DFT results

When PdGaO2 [R-3m] is calculated with PBEsol (remark: without LO-TO splitting), the highest-frequency Γ mode without LO–TO splitting is 708 cm-1.
We ran PET-OMat-S (machine-learned potential) on Ir4Rh6Ni3Pt [P1] and found that its volume is 13.7 Å3/atom.
When a neutral missing Se atom (site 2 of 2) in Y₈Pt₃PSe₄ [R3̄m, rhombohedral] (relative to the pure elements, supercell of 32 atoms) is calculated with r2SCAN-L (remark: doubtful: it includes the strain energy of another functional's geometry), the ΔE_f is 4.50 eV.
When an As-for-P substitution in Rb₂K₂HgP₂ [R3̄m, rhombohedral] (sublattice concentration 1/8) is calculated with GW (G0W0@PBE), the calculated largest eigenvalue gap in the neighborhood of the Fermi level is 1.482 eV and the calculated ε(lowest unoccupied) − ε(highest occupied) is 1.482 eV.
When a neutral missing Cl atom in SbTeCl [P3m1, trigonal] (27 atoms/cell) is calculated with LDA, the calculated largest eigenvalue gap in the neighborhood of the Fermi level is 0.298 eV and the calculated ε(lowest unoccupied) − ε(highest occupied) is 0.000 eV.
We ran PBEsol on a neutral Ge vacancy in a sheet of PdGeSe4 (36-atom cell, from the pure elements) and found that its ΔE_f is 3.16 eV.
We ran r2SCAN+D3(BJ) on NbSeS [Cm, monoclinic] and found that its D(E) averaged from about 0.4 eV below to about 0.4 eV above E_F is 0.715 states/eV per atom.
We ran PBEsol on the (0001) surface of C40 CrSi2 [P6222] (8.4 Å film) and found that its E_surf is 2.18 J/m².
We ran HSE06 on a (311) surface slab of IrSn₂ (roughly 8 Å in thickness, outermost Sn sites occupied by Ga) and found that its calculated band gap is 0.00 eV.
When HfPtSi₂ [Pmn2₁, orthorhombic] is calculated with r2SCAN+rVV10, the D(E) averaged from about 0.2 eV below to about 0.2 eV above E_F is 0.256 states/eV per atom.
When MnO2 (P42/mnm) is measured, the ordered moment is 2.34 μB (for Mn). When MnO₂ [Fd3̄m, cubic] is calculated with N12-SX (remark: not the ground state), the highest spin magnetic moment among all atomic sites is 2.715 μB.
We ran r2SCAN on a neutral Tl-on-Rb antisite in RbTlZn2Sb2 [P-3m1] (24-atom cell) and found that its mean outward relaxation of the nearest neighbours around the defect is -0.032 Å and its maximum host-atom displacement is 0.048 Å.